Calculated properties

Hf2N2AtBr (C2/c, #15) was studied in HSE06+D3(BJ), where its E_form equals -1.77 eV per atom. cubic Sr2Si (Fm-3m) (+1.6% biaxial strain in the (001) plane) was studied in GAM, where its volume equals 37.1 Å^3/atom. Experimentally, unstrained Sr2Si (Pnma) has a volume of 33.35 Å³/atom (diffraction). Within HISS, MoWN (P2/m, #10) is found to have a DOS near EF (about ±0.2 eV) of 0.404 states/eV per atom. Within DFT (PBEsol), AlAgLaSi2 (I4mm, #107) is found to have a volume of 19.5 Å^3/atom. Within DFT (PBEsol), ordered TaMo0.5W1.5 (Cmmm, #65) is found to have a bulk resistivity at room temperature of 5.3 μΩ-cm. Within HSE06 hybrid DFT, LiTaO3 (lithium tantalate) (Cmmm, #65) is found to have a calculated lowest direct bandgap of 4.431 eV. Measurements on LiTaO3 (R3c) find a smallest direct gap of 4.9 eV (298 K). VCr3Se3S3 (P1) was studied in r2SCAN meta-GGA (remark: not the ground state; doubtful), where its effective mass of electrons equals 1.91 m_0. Within DFT (PBEsol), Nb2HfSi2C5 (R3m, #160) is found to have a volume of 12.8 Å^3/atom. Within DFT-LDA, ordered Mg0.5Zn0.5O (R3m, #160) (biaxial ε∥ = +1%, (0001) plane) is found to have a volume of 11.5 Å^3/atom. AgTi2 (I4/mmm, #139) ([100] axis strained uniaxially by +2%) was studied in DFT-LDA, where its lowest zone-centre optic mode frequency (negative when imaginary) equals 135.1 cm⁻¹. Within MACE-MPA-0 (machine-learned potential), Ga3CuIn2O6 (C2/m, #12) ((001)-plane biaxial strain: +3%, cell clamped out of plane) is found to have a lowest zone-centre optic mode frequency (negative when imaginary) of 38.99 cm⁻¹. CsAgF2 (R-3m) was studied in r2SCAN meta-GGA, where its crystal density equals 3.908 g/cm3, its nearest-neighbor distance averaged over all atoms equals 2.260 Å, its lattice parameter along the a axis equals 4.393 Å, its c-axis length equals 21.27 Å and its mean Cs-site bond distance (CN = 6) equals 2.955 Å. Within TPSS, MoHfSi2C4 (P3m1, #156) (remark: doubtful: it includes the strain energy of another functional's geometry) is found to have an E_form of 0.02 eV per atom. Zn8Hg (I4/mmm, #139) was studied in DFT (PBEsol) (remark: without LO-TO splitting), where its highest Γ-point phonon frequency equals 166 cm⁻¹. ZrSSe (P3m1, #156) was studied in MS1, where its calculated lowest direct bandgap equals 1.606 eV. Within r2SCAN meta-GGA, AlBAsSb (Pmm2, #25) (biaxial ε∥ = -1%, (001) plane) is found to have a lowest zone-centre optic mode frequency (negative when imaginary) of 85.69 cm⁻¹, a mean phonon thermal conductivity κph at a temperature of 300 K of 53.84 W/(m·K) and an average κL at room temperature (isotopically pure) of 55.91 W/(m·K). MnNbPt2 (P4/mmm) was studied in DFT (PBEsol), where its E_form equals -0.54 eV per atom. Within HSE06 hybrid DFT, GaB2As2Sb (P3m1, #156) is found to have an elastic tensor component C13 of 37.79 GPa, an elastic tensor component C33 of 246.3 GPa, an elastic tensor component C44 of 66.30 GPa, a Poisson's ratio from the Hill-averaged bulk and shear moduli of 0.193, a hardness (Vickers, empirical estimate) of 11.57 GPa and a longitudinal wave speed cL in a polycrystal of 6.009 km/s. Within DFT (PBEsol), LaBaS2F (P4/nmm, #129) (biaxial ε∥ = -0.5%, (100) plane) is found to have a calculated E_gap of 0.31 eV. Within DFT (PBEsol), 4H-zinc sulfide (uniaxial strain ∥ [11-20]: +2%, transverse dimensions constant) is found to have a static relative permittivity of 9.2. Measurements on unstrained ZnS (F-43m) find a static permittivity of 8.9 (300 K, oscillator fit to infrared reflectivity). Within DFT-LDA, La3SbAs2 (Immm) is found to have a DOS near EF (about ±0.2 eV) of 0.126 states/eV per atom. PbSnPd6 (Fm-3m, #225) was studied in PET-OMAD-S (machine-learned potential), where its bulk modulus B0 equals 154 GPa. SiC (silicon carbide) (C2/m, #12) ([100] axis strained uniaxially by -2.4%) was studied in DFT (PBEsol), where its volume equals 10.6 Å^3/atom. Experiment gives unstrained SiC (51-layer polytype, R3m) a volume of 10.34 Å³/atom (diffraction). Within GFN1-xTB (tight binding), Pb4SSe2Te (P2/m, #10) (biaxial ε∥ = -0.8%, (001) plane) is found to have a lowest zone-centre optic mode frequency (negative when imaginary) of -82.17 cm⁻¹.